{"compound": "Ag7Al", "space_group": "P-1", "method": "HSE06", "theoretical electronic band gap [eV]": 0.00}
{"compound": "Ta₃Mn₈Zn intermetallic", "space_group": "P3m1", "method": "PBEsol+DMFT", "theoretical electronic band gap [eV]": 0.00}
{"compound": "PdF2-type NiF₂", "system": "parallel spin alignment", "method": "WC", "theoretical electronic band gap [eV]": 0.94, "observed": "NiF2 (P42/mnm): band gap 9.0 eV"}
{"compound": "NiPtPd₄Au₂ intermetallic", "space_group": "I4/mmm", "method": "HSE06", "theoretical electronic band gap [eV]": 0.00}
{"compound": "InSeCl₇", "space_group": "P1", "system": "under an applied pressure of 3 GPa", "method": "r²SCAN0", "theoretical electronic band gap [eV]": 5.05}
{"compound": "LaAuPb intermetallic", "space_group": "P6₃mc", "system": "+0.75% [1-100]/[0001] shear strain", "method": "r2SCAN", "theoretical electronic band gap [eV]": 0.00}
{"compound": "In₂Al₅As₆Sb", "space_group": "R3m", "system": "+1.5% strain along the [1-100] axis, no transverse cell relaxation", "method": "HSE06", "theoretical electronic band gap [eV]": 0.29}
{"compound": "SnSe₂ (tin selenide)", "space_group": "R-3m", "method": "HSEsol", "theoretical electronic band gap [eV]": 0.88, "observed": "SnSe2 (phase not stated): band gap 1.0 eV (single crystal, indirect)"}
{"compound": "MgCd₄S₄Te", "space_group": "I-4m2", "method": "r2SCAN", "theoretical electronic band gap [eV]": 1.10}
{"compound": "Ge₄Si₅C₃", "space_group": "Pm", "system": "under an applied pressure of 4 GPa", "method": "GAM", "theoretical electronic band gap [eV]": 0.00}
{"compound": "Ti₅Co intermetallic", "space_group": "P4/mmm", "method": "optB88-vdW", "theoretical electronic band gap [eV]": 0.00}
{"compound": "C₄₆H₂₆Br₆N₈O₁₂", "space_group": "P-1", "system": "under an applied pressure of 1 GPa", "method": "rVV10", "theoretical electronic band gap [eV]": 1.24}
{"compound": "MoCo₂NiSi₅ (molybdenum cobalt nickel silicide)", "space_group": "Cm", "system": "+1% [001] uniaxial strain", "method": "OFR2", "theoretical electronic band gap [eV]": 0.00}
{"compound": "Al2B3P4As", "space_group": "R3m", "system": "-1% biaxial strain in the (0001) plane", "method": "SCAN", "theoretical electronic band gap [eV]": 0.55}
{"compound": "Hf₄AuGeC₂", "space_group": "P-6m2", "system": "biaxial ε∥ = +1.5%, (0001) plane", "method": "HSE06", "theoretical electronic band gap [eV]": 0.00}
{"compound": "La₂FeRhO₆ (lanthanum iron rhodium oxide)", "space_group": "R-3", "method": "HSE06", "theoretical electronic band gap [eV]": 2.43}
{"compound": "Al7N3P3As", "space_group": "Imm2", "system": "on the lattice of Ga7N3P3As", "method": "LDA", "remark": "doubtful: the gap is so narrow that the bands may be crossed or inverted", "theoretical electronic band gap [eV]": 0.03}
{"compound": "Al₅Ga₃P₄As₄", "space_group": "P1", "system": "-1.5% [100] uniaxial strain", "method": "HSE06", "theoretical electronic band gap [eV]": 0.00}
{"compound": "Hg₃ZnSTe₃", "space_group": "R3m", "system": "+1.8% [11-20]/[0001] shear strain", "method": "evGW@r²SCAN", "theoretical electronic band gap [eV]": 0.37}
{"compound": "HfZrTi₂Nb₄Ge₄", "space_group": "Amm2", "method": "SCAN", "theoretical electronic band gap [eV]": 0.00}
{"compound": "Mg2PN3", "space_group": "Cmc21", "system": "-2.4% uniaxial strain along [010]", "method": "r2SCAN", "theoretical electronic band gap [eV]": 4.48, "observed": "unstrained Mg2PN3 (Cmc21): band gap 5.0 eV (powder, diffuse reflectance)"}
{"compound": "hexagonal ZrO", "system": "under an applied pressure of 15 GPa", "method": "HSE12s", "theoretical electronic band gap [eV]": 0.00}
{"compound": "Ta4Pd", "space_group": "I4/m", "method": "MGGAC", "theoretical electronic band gap [eV]": 0.00}
{"compound": "ZrO2", "space_group": "Pca21", "method": "PBEsol", "theoretical electronic band gap [eV]": 3.84, "observed": "ZrO2 (phase not stated): band gap 5.8 eV"}